Task: estimate the DFT (r2SCAN) result for a neutral Ti monovacancy in Zr2TiN3 [I4/mmm] (30-atom supercell).
Answer: mean radial shift ⟨Δr⟩ of the defect's first neighbours (negative if inward) 0.117 Å and greatest distance moved by any host atom 0.153 Å

Q: What does DFT (r2SCAN) give for the (11-20) surface of HfNbCN [R3m] (6.3 Å film) (remark: doubtful: it includes the strain energy of another functional's geometry)?
A: The specific surface energy is 3.14 J/m^2.

Q: What does PBE+D3(BJ) give for W3NbSe2Te6 [Pm]?
A: The volume per atom is 23.8 Å3/atom.

Task: estimate the DFT (PBEsol) result for a Co2C(100) slab [Pnnm] (8.6 Å thick).
Answer: magnetic moment 0.28 μ_B/atom

Task: estimate the DFT (PBE) result for a rock salt AgBr(001) slab [Fm-3m] (11.7 Å thick).
Answer: specific surface energy 0.11 J/m^2

Q: What does DFT (PBE) give for an IrTe2(100) slab [C2/m] (10.1 Å thick)?
A: The WF is 4.72 eV.
Measurements on IrTe2 (P-3m1) find a work function of 5.3 eV (single crystal, (001) face, 298 K, photoemission secondary-electron edge).

Q: What does SevenNet-l3i5 (machine-learned potential) give for AlGaSb2 [P-4m2]?
A: The frequency of the highest optical mode at Γ in the computed cell is 269.9 cm⁻¹ and the ΔH_mix relative to GaSb (F-43m) and AlSb (F-43m) is 0.530 meV per atom.

Q: What does DFT (r2SCAN) give for In2Al2P3As [Pmm2]?
A: The static ε_r is 11.3.

Q: What does DFT (r2SCAN) give for an α-Sr2VO4(001) slab (18.8 Å thick)?
A: The computed band-gap energy is 0.00 eV.
In experiments on Sr2VO4 (I4/mmm), the band gap is 0.2 eV (film, optical conductivity).

Task: estimate the DFT (PBE) result for an Al2GaP2As(010) slab [Imm2] (17.6 Å thick).
Answer: valence band maximum below the vacuum level 5.36 eV

Task: estimate the DFT (PBE) result for Al5InP5As [R3].
Answer: volume per atom 22.1 Å3/atom

Task: estimate the AM05 result for the (001) surface of CsSi [Cmcm] (9.7 Å film) (remark: doubtful: it includes the strain energy of another functional's geometry).
Answer: specific surface energy 0.27 J/m^2